## Cd2SnPbPSb3 [P1]
LAK results
remark: doubtful: it includes the strain energy of another functional's geometry
enthalpy of mixing ΔH_mix from the C2 end members Cd2Sn2PSb3 and Cd2Pb2PSb3: -0.427 meV per atom

## MgZn3S3Se [Cm]
DFT (r2SCAN) results
ΔEf: -1.11 eV atom⁻¹

## Mg2Zn3Se5 [R3m]
MACE-MPA-0 (machine-learned potential) results
lowest q = 0 optical phonon frequency ν_opt (minus sign if imaginary): 35.30 cm-1

## HfTeH2 [R3m]
hybrid DFT (HSE06) results
unit cell dimension a: 3.577 Å
lattice parameter c: 14.87 Å
density ρ: 9.319 g/cm³
average nearest-neighbour interatomic distance: 2.244 Å

## Ti3N2 [R-3c]
DFT (r2SCAN) results
phonon-limited basal-plane resistivity at 300 K: 51.12 μΩ·cm
phonon contribution to the c-axis resistivity at 300 K: 34.72 μΩ·cm
electron-phonon interaction constant lambda: 0.366
300 K electron mean free path: 4.915 nm

## ZrAu2 [I4/mmm]
DFT (r2SCAN) results
density ρ: 14.33 g/cm³
average nearest-neighbour interatomic distance: 2.912 Å
unit cell dimension a: 3.577 Å
lattice parameter c: 8.788 Å
mean Zr-site bond distance (CN = 12): 3.035 Å
measured: a = 3.544, c = 8.732 Å (MoSi2 type)

## Pb5S4Se [I4/mmm]
AM05 results
remark: doubtful: the gap is so narrow that the bands may be inverted
hole effective mass (harmonic mean over directions): 0.113 m_e

## Sn2SiGeSe8 [P-1]
r²SCAN+D3(BJ) results
ΔEf: -0.33 eV atom⁻¹

## skippenite (Bi2Se2Te) [R-3m], ε_biax = -1.5% in the (0001) plane
rVV10 results
remark: without LO-TO splitting
highest optical phonon frequency at Γ: 163 cm-1
measured: unstrained Bi2Se2Te (rhombohedral tetradymite-type, R-3m): highest zone-centre phonon = 159 cm⁻¹ (300 K, polarised micro-Raman)

## Y2In2AlN5 [R-3m]
DFT (r2SCAN) results
calculated energy gap: 1.87 eV

## YCo2Si2 [I4/mmm], in the CaCo2Si2 lattice
DFT (PBEsol) results
lowest q = 0 optical phonon frequency ν_opt (minus sign if imaginary): 170.8 cm-1

## langasite-type Ca3Al3Si2TaO14
HSE06+BSE results
EB of the lowest-lying direct exciton: 1.631 eV
lowest optically allowed excitonic transition energy: 4.894 eV
589 nm refractive index with excitonic contributions included: 1.847